Simulation summary

At the r2SCAN level, trigonal CoNiCuSn2 intermetallic (P3m1, trigonal) (remark: without LO-TO splitting) shows a top optical phonon of 268 cm-1. At the HSE06 level, Ta3Pt4Cu (Pmmm) (on the lattice of Ta3Ru4Cu) (remark: without LO-TO splitting) shows a top optical phonon of 263 cm-1. According to r2SCAN, rhombohedral IrPt3Rh4 intermetallic (R-3m, rhombohedral) (under 3 GPa pressure) (remark: without LO-TO splitting) has a top optical phonon of 236 cm-1. At the PBEsol level, trigonal KPtO6I (P312, trigonal) ((11-20) plane strained biaxially by +0.75%) (remark: without LO-TO splitting) shows a top optical phonon of 645 cm-1. At the HSE06 level, open-framework Si (Si24) (Cmcm) (+2.25% shear strain between [010] and [001]) (remark: without LO-TO splitting) shows a top optical phonon of 544 cm-1. As measured, unstrained Si (diamond, Fd-3m) has a highest zone-centre phonon of 520.2 cm⁻¹ (single crystal, 298 K, Raman scattering). At the r2SCAN level, rhombohedral cadmium zinc oxide (CdZn4O5) (R3m, rhombohedral) ((0001) plane strained biaxially by +1%) (remark: without LO-TO splitting) shows a top optical phonon of 576 cm-1. At the PBEsol level, HfMoSn2S8 (C2/m) (+1.5% biaxial strain in the (010) plane, other dimensions held) (remark: without LO-TO splitting) shows a top optical phonon of 334 cm-1. At the r2SCAN level, tetragonal cesium calcium cadmium antimonide (Cs2CaCdSb2) (P-4m2, tetragonal) (remark: without LO-TO splitting) shows a top optical phonon of 199 cm-1. According to PBEsol, orthorhombic NbW3 intermetallic (Immm, orthorhombic) (remark: without LO-TO splitting) has a top optical phonon of 263 cm-1. At the MACE-MPA-0 (machine-learned potential) level, tetragonal strontium palladium phosphide (SrPdP) (I4_1md, tetragonal) (remark: without LO-TO splitting) shows a top optical phonon of 249 cm-1. At the rVV10 level, trigonal Zr2PtS4Se2 (P3m1, trigonal) (remark: without LO-TO splitting) shows a top optical phonon of 321 cm-1. According to MACE-MPA-0 (machine-learned potential), full-Heusler TiRu2Ge (remark: without LO-TO splitting) has a top optical phonon of 258 cm-1. According to MACE-MPA-0 (machine-learned potential), cubic NbRu3 intermetallic (Pm-3m, cubic) (cell parameters taken from NbNi3) (remark: without LO-TO splitting) has a top optical phonon of 284 cm-1. At the r2SCAN level, chalcopyrite AgInSe2 (I-42d) (+1% biaxial strain in the (110) plane) (remark: without LO-TO splitting) shows a top optical phonon of 204 cm-1. In the lab, unstrained AgInSe2 (I-42d) shows a highest zone-centre phonon of 219 cm⁻¹ (single crystal, polarised far-infrared reflectivity at room temperature). According to SevenNet-0+D3(BJ) (machine-learned potential), monoclinic indium gallium bismuth sulfide (InGaBi2S2) (Cm, monoclinic) (+1.12% [001]/[010] shear strain) (remark: without LO-TO splitting) has a top optical phonon of 278 cm-1. According to PBEsol, rhombohedral lanthanum thallium sulfide (LaTlS2) (R3m, rhombohedral) (remark: without LO-TO splitting) has a top optical phonon of 239 cm-1.